Simulation summary

Formula  Space group  System  observed  Theory  Remark  Result
CuMnAs  #129  biaxial ε∥ = -2%, (001) plane  CuMnAs (tetragonal Cu2Sb type, P4/nmm): ordered moment = 3.6 μB (film, for Mn, 300 K, neutron diffraction)  HSE12  not the ground state; doubtful: it relaxed to a cell whose proportions differ from the given one's by over 8%  DOS within ~0.2 eV of EF 0.120 states/eV per atom; degree of spin polarisation around EF 0.17 %; largest single-site spin moment (m_max) 4.590 μ_B; strain energy 5.401 meV atom⁻¹; average in-plane normal stress (+ tensile, − compressive) -2.649 GPa
PbB2ZrS3O3  #1  -  -  r2SCAN meta-GGA  -  average volume per atom 17 Å^3/atom
TaV3CN  Imm2  -  -  AM05  -  theoretical energy band gap 0.0 eV
BaCaMg  #107  -  -  HISS+SOC  -  DOS within ~0.2 eV of EF 1.052 states/eV per atom; mean Fermi speed 2.975 10⁵ m/s